Computed values

## PbCdBr3 (space group P-3m1)
r²SCAN+rVV10 results
theoretical direct gap E_g^dir: 2.22 eV

## Sn2GeN4 (space group Fd-3m)
HSE06 results
theoretical direct gap E_g^dir: 2.02 eV

## Cd3S2F2 (space group P4_2/nmc, #137)
HSE06 results
theoretical direct gap E_g^dir: 2.20 eV

## CsK3F4 (space group Pm-3m, #221)
r2SCAN results
theoretical direct gap E_g^dir: 5.76 eV

## CsNO2 (space group P21/c)
HSE06 results
theoretical direct gap E_g^dir: 4.23 eV

## CsKMg2F6 (space group P4/mmm, #123)
HSE06 results
theoretical direct gap E_g^dir: 9.28 eV

## barium bromoiodide (BaIBr) (space group Pnma, #62)
HSE06 results
theoretical direct gap E_g^dir: 4.44 eV
observed: optical gap = 5.3 eV (78 K)

## PbSnS2 (space group Pmc2_1, #26)
HSE06 results
theoretical direct gap E_g^dir: 1.58 eV